Simulation summary

CdCu2Sc4Zn [R-3m], +0.75% biaxial strain in the (0001) plane by HSEsol+SOC => cell volume per atom 19 A^3/atom
AgAlBa2 [R3m] by HISS => cell volume per atom 44 A^3/atom
Ge2H4O2SSe [Pc] by rVV10 => cell volume per atom 15 A^3/atom
Nd2NiO4 [I4/mmm] by DFT-PBEsol => cell volume per atom 12 A^3/atom [measured: volume = 12.96 Å³/atom (diffraction)]
IrLi2Mg [P4/mmm] by optB86b-vdW => cell volume per atom 15 A^3/atom
C3H8ClNO4 [P21/c] by SevenNet-l3i5+D3(BJ) (machine-learned potential) => cell volume per atom 9 A^3/atom [measured: volume = 9.71 Å³/atom (293 K, diffraction)]
CaSnCl4 [C2/m] by r2SCAN+rVV10 => cell volume per atom 28 A^3/atom
MgCu2WN4 [I-42m], +3% uniaxial strain along [100] by DFT-PBEsol => cell volume per atom 12 A^3/atom
Pd2Si4TiZr [Pm], -1.5% biaxial strain in the (001) plane by DFT-r2SCAN => cell volume per atom 16 A^3/atom
BaPdO3 [P63/mmc] by DFT-PBEsol => cell volume per atom 14 A^3/atom
PtSiTi [Pnma] by DFT-PBEsol => cell volume per atom 15 A^3/atom
AgErTe2 [P-421m], at 4 GPa by DFT-r2SCAN => cell volume per atom 27 A^3/atom